At the MACE-MPA-0 (machine-learned potential) level, TaV2CN2 [Amm2] shows an average volume per atom of 10 Å^3/atom.
Experiment gives NaS (R-3m) a volume of 26.23 Å³/atom (diffraction). At the DFT-PBEsol level, β-disodium disulfide [P6_3/mmc] shows an average volume per atom of 22 Å^3/atom.
As measured, MgH2 (P42/mnm) has a volume of 10.27 Å³/atom (diffraction). At the PBE+D4 level, α-magnesium dihydride [P4_2/mnm] shows an average volume per atom of 10 Å^3/atom.
At the PET-OMat-S (machine-learned potential) level, AuInSn2 [Fm-3m] shows an average volume per atom of 25 Å^3/atom.
According to MACE-MPA-0 (machine-learned potential), ordered BaTi0.5Zr0.5O3 [P4/mmm] has an average volume per atom of 14 Å^3/atom.
According to PBE+D3, LaIn3 [Pm-3m] has an average volume per atom of 27 Å^3/atom.
In experiments on Pt2Y (Fd-3m), the volume is 18.12 Å³/atom (diffraction). At the DFT-r2SCAN level, C15 Pt2Y shows an average volume per atom of 19 Å^3/atom.
As measured, VO2 (P21/c) has a volume of 9.84 Å³/atom (diffraction). According to DFT-PBEsol, vanadium(IV) oxide [Pnma] has an average volume per atom of 16 Å^3/atom.
At the SevenNet-0+D3(BJ) (machine-learned potential) level, ordered In2S1.5Se1.5 [P2/m] shows an average volume per atom of 24 Å^3/atom.
According to DFT-r2SCAN, N3NbV2 [P-6] has an average volume per atom of 10 Å^3/atom.
At the PET-OMAD-S (machine-learned potential) level, ordered In0.5Ga0.5Sb [P3m1] shows an average volume per atom of 32 Å^3/atom.
According to DFT-PBEsol, CoScSi [Pnma] has an average volume per atom of 14 Å^3/atom.
When ScGa3 (Pm-3m) is measured, the volume is 17.17 Å³/atom (diffraction). According to SevenNet-l3i5 (machine-learned potential), L12 ScGa3 [Pm-3m] has an average volume per atom of 18 Å^3/atom.
At the SevenNet-0 (machine-learned potential) level, ordered VTa0.5Nb0.5O4 [Immm] (-0.8% uniaxial deformation along [001]) shows an average volume per atom of 12 Å^3/atom.
When unstrained CsO (Immm) is measured, the volume is 26.11 Å³/atom (diffraction). According to PET-MAD-S 1.6 (machine-learned potential), CsO [Immm] (-1% biaxial strain in the (100) plane) has an average volume per atom of 26 Å^3/atom.
According to MACE-MPA-0 (machine-learned potential), S8Sn2VW [C2/m] has an average volume per atom of 22 Å^3/atom.